compound  symmetry  system  method  remark  result  measured
Zn₄HfAg  P6/mmm, hexagonal  using the MgHfZn₄ cell parameters  DFT (PBEsol)  -  resistivity at 300 K 21.5 μΩ cm  -
Al₆InSb₇  R3m, rhombohedral  -  r2SCAN meta-GGA  -  bulk modulus 54 GPa  -
SnAg  Cmcm, orthorhombic  -  r2SCAN meta-GGA  -  volume 22.2 Å³ per atom  -
cubic Laves phase Ir₂Lu  -  -  r2SCAN meta-GGA  -  volume 17.3 Å³ per atom  volume 17.18 Å³/atom (diffraction)
ZnAg₂SiS₂Te₂  Fmm2, orthorhombic  -  PET-OMAD-S (machine-learned potential)  -  formation energy -0.25 eV per atom  -
SnAl₄Ga₂La₄Ge  Imm2, orthorhombic  -  HSE06 hybrid DFT  doubtful: the cell and its end members may not have kept one structure  energy of mixing from La2GaAl2Ge and La2GaAl2Sn in the P-6m2 structure -0.757 meV/atom  -
PtSeSO₈  Cm, monoclinic  biaxial ε_∥ = -0.8%, (010) plane  rVV10  -  lowest optical phonon at the zone centre (negative if imaginary) 71.55 cm⁻¹  -
GaLuAg₂Se₂Te₂  C2, monoclinic  -  r2SCAN meta-GGA  -  mean electron effective mass 0.22 electron masses  -
InBa₃N₃  P6₃/m, hexagonal  -  r2SCAN meta-GGA  -  volume 24.1 Å³ per atom  -
Zr2Ag2GaAl  P-6m2  -  MACE-MPA-0 (machine-learned potential)  -  formation energy -0.31 eV per atom  -
B₃AlN₃As  Pm, monoclinic  -  SCAN  -  density of states within about 0.4 eV of the Fermi level 0.135 states/eV per atom  -
Cu₂La₂SbP  P-6m2, hexagonal  -  PET-OMat-S (machine-learned potential)  -  volume 22.5 Å³ per atom  -
SnRhV  F-43m, cubic  -  GW (G₀W₀@r2SCAN)  -  calculated band gap 0.75 eV  -
PtGe2  Fm-3m  on the lattice of PtSn2  HSE03  -  density of states within about 0.2 eV of the Fermi level 0.430 states/eV per atom  -
Pt₅Ti  Cmmm, orthorhombic  -  HSEsol  -  calculated band gap 0.00 eV  -
Au₂Pt₃  P-3m1, trigonal  biaxial ε_∥ = +1%, (11-20) plane  HSE06 hybrid DFT  -  volume 16.2 Å³ per atom  -
Ag₄V  Fmmm, orthorhombic  -  r2SCAN meta-GGA  -  lattice constant a 3.942 Å; lattice constant b 3.937 Å; lattice constant c 21.14 Å; density 9.767 g/cm³; mean distance to the nearest neighbour 2.786 Å; mean distance from Ag to its 12 nearest neighbours 2.865 Å  -
SrPb2O2I2  C2/m  +1% biaxial strain in the (001) plane  DD-r2SCANH+SOC  -  calculated smallest direct gap 3.793 eV  -
Y2Rh2Cu  Immm  -  PET-OMat-S (machine-learned potential)  -  volume 19.6 Å³ per atom  -
Al6P5As  C222  -  GFN1-xTB (tight binding)  -  lowest optical phonon at the zone centre (negative if imaginary) 93.84 cm⁻¹  -
NbZr3  Pmm2  -  DFT (PBEsol)  -  formation energy 0.08 eV per atom  -
AlSiP  P3m1, trigonal  -4.5% [0001] uniaxial strain  PBEsol on HSE06 bands+SOC  doubtful  hole mobility at 300 K (mean over directions) 579.7 cm²/(V s); hole mobility at 300 K (across the stress, on average) 264.7 cm²/(V s)  -
Pd3Pt5B4  Cm  -  optPBE-vdW  -  volume 13.4 Å³ per atom  -
IrSiGe  Pmn2₁, orthorhombic  -  DFT-LDA  -  formation energy -0.38 eV per atom  -
Ta₄BiIn₃O₁₆  P1, triclinic  -  HSE06 hybrid DFT  -  volume 12.5 Å³ per atom  -
HfV2S2Se3Te  Cm  -  rVV10  -  calculated band gap 0.00 eV  -
KAlSiO4  I-4  -  PET-MAD-S 1.6 (machine-learned potential)  -  lowest optical phonon at the zone centre (negative if imaginary) 82.02 cm⁻¹  -
post-perovskite MgGeO₃  -  -  r2SCAN+D3(BJ)  without LO-TO splitting  highest zone-center phonon frequency 764 cm⁻¹  MgGeO3 (R-3): highest zone-centre phonon 722 cm⁻¹ (powder, Raman and infrared spectroscopy)
Ti2V2CN3  Cmmm  -  DFT (PBEsol)  -  volume 9.0 Å³ per atom  -
Pt₂TiZrSi₂  P-4m2, tetragonal  -  HSE06 hybrid DFT  -  calculated band gap 1.75 eV  -
ordered Ga₀.₂₅Al₀.₇₅N  Amm2, orthorhombic  -  PET-MAD-S 1.6+D3(BJ) (machine-learned potential)  -  volume 10.6 Å³ per atom  -
B₄N₂PAs  P3m1, trigonal  -  HSE03  doubtful  calculated band gap 0.21 eV  -